According to PBEsol, Cr₂Se₃ (#163) (remark: doubtful: the average over energy may be far from the value at the Fermi level itself, and can even change the other way) has a spin polarisation near the Fermi level of 72.44 %.

According to MACE-MPA-0 (machine-learned potential), Fe₃C (#62) has a ΔE_f of 0.02 eV per atom. In the lab, Fe3C (Pnma) shows a formation enthalpy of 21 kJ/mol, or 0.0544 eV/atom (cementite).

At the r2SCAN level, Ga on the Si site in YbOs₂Si₂ (#139) (1-in-10 replacement) shows a D(E) averaged from about 0.4 eV below to about 0.4 eV above E_F of 0.446 states/eV per atom.

At the r2SCAN level, rutile-type IrO₂ shows a volume of 10.8 A^3/atom. Measurements on IrO2 (P42/mnm) find a volume of 10.68 Å³/atom (diffraction).

At the TM level, a (101̄0)-oriented surface of V₂WB₆ (#191) (9.0 Å thick film) shows a work function Φ of 5.28 eV.

According to PBEsol+DMFT, Rb2Mn3Se4 (Ibam) (remark: not the ground state) has a largest lasting magnetic moment of any d shell in the paramagnetic regime of 4.795 μB and an instantaneous d-shell moment (maximum over sites) of 4.816 μB.

According to r2SCAN, a neutral As vacancy (site 2 of 6) in GaAlAs₂ (#156) (36-atom simulation cell) has an average nearest-neighbor outward relaxation at the defect site of -0.236 Å and a maximum host-atom displacement Δr_max of 0.274 Å.

At the PBEsol level, Mg₂HgZnS₄ (#121) shows a C13 of 54.34 GPa, a C33 of 75.62 GPa, a C44 of 28.81 GPa, a ν_VRH of 0.353, a v_L (polycrystal) of 4.672 km s⁻¹ and a S-wave velocity of the polycrystalline material of 2.228 km s⁻¹.